Calculations on alpha-tin(II) sulfide [Pnma, No. 62] with r2SCAN yield a lowest optical-branch frequency at the BZ center (negative for an imaginary mode) of 39.00 cm⁻¹, a lattice thermal conductivity (κ_xx + κ_yy + κ_zz)/3 at room temperature of 2.655 W m⁻¹ K⁻¹ and an average lattice thermal conductivity of the isotopically pure crystal at room temperature of 2.727 W m⁻¹ K⁻¹. Measurements on SnS (Pnma) find a thermal conductivity of 2.42 W/(m K) (single crystal, 300 K, light flash and DSC).

With r2SCAN, we obtain for NaTlS5 [Cm] (remark: doubtful) a m_h* (harmonic average over directions) of 1.041 m0.

With PBEsol, we obtain for GeSiC2 [R3m] (+1% uniaxial strain along [0001]) a lowest optical-branch frequency at the BZ center (negative for an imaginary mode) of 166.2 cm⁻¹, a lattice thermal conductivity (κ_xx + κ_yy + κ_zz)/3 at room temperature of 180.8 W m⁻¹ K⁻¹, a lattice contribution to the thermal conductivity normal to the c axis at room temperature of 206.8 W m⁻¹ K⁻¹, a κ_L,c(300 K) of 128.7 W m⁻¹ K⁻¹ and an average lattice thermal conductivity of the isotopically pure crystal at room temperature of 229.5 W m⁻¹ K⁻¹.

Calculations on Zr4AuGaN2 [P-6m2, No. 187] with MS-B86bl yield a DOS within ~0.2 eV of E_F of 0.470 states/eV per atom.

With r2SCAN, we obtain for ordered Al0.5In0.5P [Cm, No. 8] a calculated E_gap of 1.93 eV. Experimentally, Al0.5In0.5P (alloy, F-43m) has a smallest direct gap of 2.61 eV (film, 6e+17 carriers per cm³, p-type cladding layer in laser structure, photoreflectance).

Calculations on α-cristobalite SiO2 [P41212] (+2% biaxial strain in the (100) plane) with PET-OMat-S (machine-learned potential) (remark: doubtful) yield an energy difference ΔE with respect to the unstrained lattice of -1.628 meV atom⁻¹ and an average in-plane normal stress (+ tensile, − compressive) of 0.724 GPa.

With r2SCAN, we obtain for NaCl-type magnesium telluride an energy difference ΔE with respect to the zincblende phase of 74.59 meV atom⁻¹.

Calculations on TiAgAl5 [P4/mmm, No. 123] with PET-OMAD-S (machine-learned potential) (remark: doubtful: it relaxed to a cell whose proportions differ from the given one's by over 8%) yield a K_0 of 96 GPa.

With PBEsol, we obtain for MgSbTe2Br [C2/m, No. 12] (in the unit cell of MgSbSe2Br) a lowest optical-branch frequency at the BZ center (negative for an imaginary mode) of 34.66 cm⁻¹.

Calculations on InGaAl2N4 [I-4, No. 82] (-1.5% isotropic strain within the (001) plane) with CHGNet 0.3.0 (machine-learned potential) yield a lowest optical-branch frequency at the BZ center (negative for an imaginary mode) of 152.8 cm⁻¹.

Calculations on Cs3At2IBr3Cl3 [Cm, No. 8] (in the unit cell of Fr3At2IBr3Cl3) with PBEsol yield a lowest optical-branch frequency at the BZ center (negative for an imaginary mode) of 25.06 cm⁻¹, an average electronic part of the relative permittivity of 3.691 and a directionally averaged long-wavelength refractive index of 1.921.

With HSE06, we obtain for TiV2CN2 [P3m1, No. 156] a net spin moment of 0.32 μ_B/atom.

Calculations on BaSrAsBr [R3m, No. 160] with LAK yield a V/N of 37.0 Å³ per atom.

Calculations on Ba5P4 [Cmce, No. 64] (+3% isotropic strain within the (001) plane) with vdW-DF2 yield a V/N of 36.6 Å³ per atom. As measured, unstrained Ba5P4 (Pnma) has a volume of 32.10 Å³/atom (diffraction).

Calculations on CaRh2O6 [P-31m, No. 162] with r2SCAN (remark: doubtful) yield a V/N of 12.6 Å³ per atom.

Calculations on Sc2HfS4 [Cmmm, No. 65] with SevenNet-0 (machine-learned potential) yield a Hill shear modulus of 30.08 GPa, a Young's modulus (Voigt–Reuss–Hill average) of 78.65 GPa, a Poisson's ratio ν_H in the Hill approximation of 0.307, a polycrystalline P-wave velocity of 4.783 km/s, a transverse sound velocity v_t of the polycrystalline aggregate of 2.522 km/s and a Debye characteristic temperature from elastic data of 309.8 K.

With PBEsol, we obtain for Ag4Zn2Si2Se3S5 [P1, No. 1] a Se–neighbour distance averaged over the 4 closest atoms of 2.496 angstrom.

With r2SCAN, we obtain for Rb4AuICl2 [P2/m, No. 10] an average electronic part of the relative permittivity of 2.683 and a directionally averaged long-wavelength refractive index of 1.638.

Calculations on Bi3SbS3Te3 [Pm] (-0.8% uniaxial strain along [010]) with r²SCAN+D3(BJ) yield a V/N of 30.0 Å³ per atom.

With BLYP, we obtain for Sc2AlGaN4 [C2/m, No. 12] (-1.2% isotropic strain within the (001) plane) a V/N of 10.6 Å³ per atom.

Calculations on Co3Ag2Ni3 [P3m1, No. 156] with LDA yield a DOS within ~0.2 eV of E_F of 1.134 states/eV per atom, a spin polarization near the Fermi level of -68.67 % and a maximum spin magnetic moment on a single atom of 1.682 μ_B.

Calculations on zinc-blende gallium antimonide with PBEsol yield a lattice thermal conductivity (κ_xx + κ_yy + κ_zz)/3 at room temperature of 31.86 W m⁻¹ K⁻¹ and an average lattice thermal conductivity of the isotopically pure crystal at room temperature of 32.72 W m⁻¹ K⁻¹. Measurements on it find a thermal conductivity of 0.33 W/(cm K) (zincblende).

With PET-OMat-S+D3(BJ) (machine-learned potential), we obtain for Li3BrICl [Cc, No. 9] a transverse sound velocity v_t of the polycrystalline aggregate of 1.516 km/s and a Debye characteristic temperature from elastic data of 175.2 K.

Calculations on SrLaGa2 [Amm2, No. 38] with PBEsol yield a Poisson's ratio ν_H in the Hill approximation of 0.271, a polycrystalline P-wave velocity of 3.591 km/s, a transverse sound velocity v_t of the polycrystalline aggregate of 2.011 km/s and a Debye characteristic temperature from elastic data of 219.0 K.

With PBEsol, we obtain for SrZrSi2O7 [C2] (-1% biaxial strain in the (001) plane) a lowest optical-branch frequency at the BZ center (negative for an imaginary mode) of 58.53 cm⁻¹, an average electronic part of the relative permittivity of 3.436 and a directionally averaged long-wavelength refractive index of 1.854.

Calculations on Ru2CuZn [P4mm, No. 99] with OFR2 yield a V/N of 12.9 Å³ per atom.

Calculations on CsGeSbI6 [P312, No. 149] with HSE06 yield a calculated smallest direct gap of 3.093 eV.

Calculations on CdAl2 [Fm-3m, No. 225] with vdW-DF yield a calculated E_gap of 0.00 eV.

Calculations on HfZrCSe [R3m, No. 160] with WC yield a DOS within ~0.2 eV of E_F of 0.112 states/eV per atom.

With PET-MAD-S 1.6 (machine-learned potential), we obtain for NbRhCu4 [F-43m] (at 9 GPa) (remark: without LO-TO splitting) a highest-frequency Γ mode without LO–TO splitting of 426 cm⁻¹.

Calculations on GaAlIn2SbAs3 [Pmm2, No. 25] with r2SCAN (remark: doubtful) yield a m_h* (harmonic average over directions) of 0.104 m0.

Calculations on Zn2SnSiO6 [R3] with PBEsol yield an electron effective mass of 0.25 m0.